First-principles data

[mBJ] Si6C5Ge in P31m, #157, V_{C}^0 (site 2 of 2), supercell size: 36 atoms: calculated widest band gap in the vicinity of the Fermi level = 0.710 eV, calculated HOMO-LUMO energy gap ΔEHL = 0.000 eV
[PBE] Si3H, Al substituting for Si (site 2 of 3) in a sheet, 1 in 24 (remark: doubtful): workfunction = 4.80 eV
[r2SCAN] ScAl5N6 in C2/m, (010) surface, 4.4 Å film: γ_surf = 4.04 J/m²
[PBE] Pb2SSe in R-3m, neutral Se-on-S antisite, 28-atom cell: calculated widest band gap in the vicinity of the Fermi level = 0.431 eV, calculated HOMO-LUMO energy gap ΔEHL = 0.431 eV [lab value: undoped PbS0.5Se0.5 (alloy, Fm-3m): band gap = 0.33 eV (300 K)]
[PBEsol] Ni3Ti5Si8 in Pm, #6: mass per unit volume = 4.957 g cm⁻³, nearest-neighbor distance averaged over all atoms = 2.385 Å, lattice constant a = 6.214 Å, unit cell dimension b = 3.660 Å, c = 9.479 Å, β (conventional cell) = 96.04 degrees
[PBEsol] NiCoSi4 in R-3m, #166: lattice constant a = 3.770 Å, c = 18.50 Å
[HSE06] Sb2S3 in R-3m, sheet, 2 layers: CBM depth below vacuum = 5.01 eV
[LAK] MoW3GeSi7 in Pm, #6: density of states N(E) averaged over approximately EF ± 0.4 eV = 0.097 states/eV per atom
[MACE-MPA-0 (machine-learned potential)] In3NPAs in P3m1: polycrystalline shear modulus in the Voigt-Reuss-Hill approximation = 26.18 GPa, E_Hill = 69.97 GPa, elastic constant C11 = 109.5 GPa, elastic constant C12 = 49.62 GPa, elastic constant C13 = 47.01 GPa, elastic constant C33 = 137.8 GPa
[r2SCAN] TiZr2HfSi4 in Pm, #6: lattice constant a = 5.223 Å, unit cell dimension b = 3.748 Å, c = 6.866 Å, β (conventional cell) = 90.43 degrees
[PBE] MoNb(010) in Cmmm, #65, film thickness 6.9 Å: γ_surf = 2.54 J/m²
[r2SCAN] BaSrTi2O6 in P4mm: calculated widest band gap in the vicinity of the Fermi level = 2.243 eV, calculated HOMO-LUMO energy gap ΔEHL = 2.243 eV [lab value: Ba0.5Sr0.5TiO3 (alloy, Pm-3m): optical gap = 3.96 eV (film)]